When rock-salt GaN is calculated with r2SCAN+D4, the calculated bandgap energy is 1.24 eV. As measured, GaN (wurtzite, P63mc) has a band gap of 3.4 eV (optical).
When AuZnGaAs2 [P2/m] (on the lattice of AgZnGaAs2) is calculated with LDA, the calculated bandgap energy is 0.00 eV.
When ordered Cd0.25Zn0.75Te [P3m1, trigonal] is calculated with HSE06@PBE, the calculated bandgap energy is 1.53 eV.
We ran HSE06 on ordered Zn0.5Hg0.5S0.5Se0.5 [Pmm2, orthorhombic] (+1.5% biaxial strain in the (001) plane) and found that its calculated bandgap energy is 1.10 eV.
When LaY2LuO6 [Pm, monoclinic] (+2.25% shear strain between [001] and [010]) is calculated with PBE, the calculated bandgap energy is 3.99 eV.
When ordered Ge0.5Si0.5O2 [I-4, tetragonal] (+0.75% biaxial strain in the (001) plane) is calculated with LDA, the calculated bandgap energy is 4.66 eV.
We ran r²SCAN on Li4GeCO6 [C2, monoclinic] (at 8 GPa) and found that its calculated bandgap energy is 5.14 eV.
When B2Al4PAs5 [Cm, monoclinic] is calculated with r²SCAN, the calculated bandgap energy is 0.51 eV.